We ran DFT (LDA) on InGaS3 (space group Cmc21, No. 36) ([100] axis strained uniaxially by -3%) and found that its volume is 21.2 Å3/atom.
We ran r2SCAN+SOC on Zr2Cu2Ag2InAl (space group P-4m2) and found that its volume is 17.2 Å3/atom.
We ran hybrid DFT (HSE06) on SrMn2Bi2 (space group P-3m1, No. 164) (remark: not the ground state) and found that its volume is 31.4 Å3/atom.
When In4AlPSb4 (space group R3m, No. 160) is calculated with DFT-PBEsol, the volume is 31.6 Å3/atom.
We ran DFT-PBEsol on GaAl2Sb3 (space group I-4m2, No. 119) (at 0.5 GPa) and found that its volume is 28.8 Å3/atom.
We ran DFT (r2SCAN) on Al3P2As (space group P-4m2) (at 2 GPa) and found that its volume is 20.8 Å3/atom.
When rock-salt sodium hydride is calculated with rev-vdW-DF2, the volume is 13.9 Å3/atom. Experiment gives it a volume of 14.53 Å³/atom (diffraction).
When AgCu2VSe4 (space group P-42m, No. 111) is calculated with TM, the volume is 22.8 Å3/atom.